With DFT (r2SCAN), we obtain for Ba2AgGa4Ge3 (space group P-4m2) an ε′(633 nm) of -1.6 and an imaginary part of the dielectric constant at a wavelength of 633 nm of 20.
Calculations on TcTlLiBr6 (space group P-31c, No. 163) with r2SCAN+rVV10 yield a volume of 30.7 Å³/atom.
With r2SCAN+U, we obtain for NpU3Rb4O12 (space group I4/mmm, No. 139) a density-of-states mass of conduction electrons of 14 mₑ, an effective density of states in the conduction band at 300 K of 1.3e+21 per cm³, a gap to the next-higher conduction band in the same spin channel of 0.15 eV, a density of states effective mass of holes of 18 mₑ, a NV (300 K) of 1.9e+21 per cm³ and a ΔE to next VB (same spin) of 0.39 eV.
Calculations on Rh4Ni2La3 (space group P-1, No. 2) with DFT (r2SCAN) yield a rhodium 4d occupation number per atom of 8.3 and a rhodium 4d band centre (filled states only, Fermi level at zero) of -2.49 eV.
With DFT (r2SCAN), we obtain for BiInTi6 (space group Amm2, No. 38) a DOS(EF) (with SOC) of 0.74 per eV per atom.
With r2SCAN+rVV10, we obtain for RaNaPS4 (space group P21/m, No. 11) a closest P–S contact distance of 2.02 Å, a closest Na–S contact distance of 2.91 Å and a closest Ra–S contact distance of 3.25 Å.
Calculations on the 119Sn Mössbauer spectrum of Ca3Sn2S7 (space group P63) with r2SCAN+rVV10 yield a mean IS (vs. CaSnO3 or SnO2) of 1.16 mm/s.
Calculations on ZrTa3Si2 (space group Fmm2) with DFT (r2SCAN) (remark: metallic, and in good metals electrons carry most of the heat) yield an electronic heat conductivity λe at 300 K by the Wiedemann–Franz–Lorenz law of 22 W/mK, a bulk-to-shear modulus ratio of 1.58, a longitudinal speed of sound of 5.68 km s⁻¹, a shear-wave speed cs of 3.33 km s⁻¹, an average sound velocity of 3.69 km s⁻¹, a Debye characteristic temperature of 429 K and a κL,min of 1.0 W/mK.
With DFT (r2SCAN), we obtain for Sc5SiO5 (space group C2/m) a Vzz(Si) of -0.64 ×10²¹ V/m² and a η of the EFG at Si of 0.87.
Calculations on La4NSe2S (space group P2/m) with r2SCAN+rVV10 yield a closest La–N contact distance of 2.67 Å, a closest La–S contact distance of 2.88 Å and a closest La–Se contact distance of 2.99 Å.
With DFT (r2SCAN), we obtain for Ba2Rh4BiSb3 (space group P-4m2) an ε′(633 nm) of -1.8 and an imaginary part of the dielectric constant at a wavelength of 633 nm of 11.
With DFT (r2SCAN), we obtain for Ga3Pt3Ni2 (space group P63/mcm, No. 193) an ε2^inter(0.5 eV) of 43, an ε2^inter(0.75 eV) of 26, an ε2^inter(1 eV) of 22, an ε2^inter(1.25 eV) of 23, an ε2^inter(1.5 eV) of 25 and an ε2^inter(2 eV) of 20.
Calculations on monoclinic Zn7Mg4 with DFT (r2SCAN) yield an ε2^inter(0.5 eV) of 160, an ε2^inter(0.75 eV) of 113, an ε2^inter(1 eV) of 90, an ε2^inter(1.25 eV) of 72, an ε2^inter(1.5 eV) of 58 and an ε2^inter(2 eV) of 34.
With DFT (r2SCAN), we obtain for Y10Si3Sb3 (space group P-62m, No. 189) a shear modulus of 48.6 GPa, a Young modulus of 119 GPa, a ν of 0.23, a theoretical density of 5.30 g/cm^3, a bulk modulus B of 71.9 GPa and an elastic anisotropy index Aᵁ of 0.06.
Calculations on BaCu4SbP2 (space group P4/mmm) with DFT (r2SCAN) yield an elastic constant C11 of 144 GPa, an elastic constant C12 of 20.7 GPa, an elastic constant C13 of 57.6 GPa, an elastic constant C33 of 103 GPa, an elastic constant C44 of 36.4 GPa and an elastic constant C66 of 20.3 GPa.
Calculations on Cr(SeO3)F (space group P-1) with r2SCAN+U shifted to the HSE06 gap yield a principal refractive index at 589 nm (23° from a) of 1.82, a refractive index (589 nm, 32° from c) of 2.05 and a real part of the refractive index at 589 nm with the electric field 45° off the b axis of 2.08.
With DFT (r2SCAN), we obtain for Cr3GeN (space group P-421m, No. 113) an average Bader volume of Cr of 10.9 Å³, an average Bader volume of Ge of 20.3 Å³ and an average Bader volume of N of 10.0 Å³.
With r2SCAN+rVV10, we obtain for LiReO2F4 (space group P-421m) a density-of-states mass of conduction electrons of 23 mₑ, an effective density of states in the conduction band at 300 K of 2.8e+21 per cm³, an energy offset of the second conduction band from the first of 0.00 eV, a density of states effective mass of holes of 40 mₑ, a NV (300 K) of 6.5e+21 per cm³ and an energy offset between the first and second valence bands of 0.00 eV.
Calculations on AmLi5O6 (space group C2/m, No. 12) with DFT (r2SCAN) yield a total magnetic moment per atom of 0.17 μB/atom.
With DFT (r2SCAN), we obtain for ZnLi2GeO4 (space group Pc, No. 7) a zinc 3d occupation number per atom of 9.9, a band center ε_3d − E_VBM of occupied Zn states of -3.73 eV, a germanium 4s occupation number per atom of 0.5, a band center ε_4s − E_VBM of occupied Ge states of -6.56 eV, a germanium 4p occupation number per atom of 1.0 and a band center ε_4p − E_VBM of occupied Ge states of -3.63 eV.
Calculations on C21H16ClNO (space group P-1) with r2SCAN+SOC yield a VB spin splitting of 0.00 meV, an α (VB spin splitting) of 0.00 eV Å, an energy separation of the spin-split conduction bands of 0.00 meV and a conduction band spin splitting parameter αc of 0.00 eV Å.
Calculations on Au3PtSr6 (space group P21/c, No. 14) with DFT (r2SCAN) yield an average Bader volume of Sr of 24.3 Å³, an average Bader volume of Pt of 47.8 Å³ and an average Bader volume of Au of 51.9 Å³.
With DFT (r2SCAN), we obtain for Sc4RhIr2Ga (space group R-3m) a DOS(EF) (with SOC) of 0.37 per eV per atom.
With DFT (r2SCAN), we obtain for B2 CsI an Eg (r2SCAN, no SOC) of 4.60 eV. Measurements on it find a band gap of 6.2 eV.
Calculations on NiK2As2 (space group Cmcm, No. 63) with r2SCAN+rVV10 shifted to the HSE06 gap yield a n (E ∥ a, λ = 589 nm) of 4.64, a refractive index nb at 589 nm of 3.30 and a real part of the refractive index for E ∥ c at 589 nm of 3.97.
Calculations on TcNaK2O4 (space group I-4, No. 82) with DFT (r2SCAN) yield a potassium 3p occupation number per atom of 5.9, a band center ε_3p − E_VBM of occupied K states of -14.25 eV, a technetium 4d occupation number per atom of 4.7, a band center ε_4d − E_VBM of occupied Tc states of -4.99 eV, an oxygen 2p occupation number per atom of 4.9 and a band center ε_2p − E_VBM of occupied O states of -4.18 eV.
Calculations on Pd9Cu2Sn (space group P4/mmm) with DFT (r2SCAN) yield a volume of 14.8 Å³/atom.
Calculations on orthorhombic SiS2 with r2SCAN+rVV10 yield a closest Si–S contact distance of 2.13 Å.
Calculations on Au9Mg3Ca2 (space group C222, No. 21) with DFT (r2SCAN) yield a volume of 19.5 Å³/atom.
Calculations on ZnAu6Y2 (space group P-3m1, No. 164) with DFT (r2SCAN) yield an E_form of -0.64 eV atom⁻¹.
With DFT (r2SCAN), we obtain for Sn3Co2S3 (space group R-3, No. 148) an incompressibility of 99 GPa.
With r2SCAN+rVV10, we obtain for Y4Sb2PSe (space group P2/m) an Y-4d N(EF) per eV per Y atom of 0.37, a Sb-5s N(EF) per eV per Sb atom of 0.002, a Sb-5p N(EF) per eV per Sb atom of 0.089, a P-3p N(EF) per eV per P atom of 0.058 and a Se-4p N(EF) per eV per Se atom of 0.047.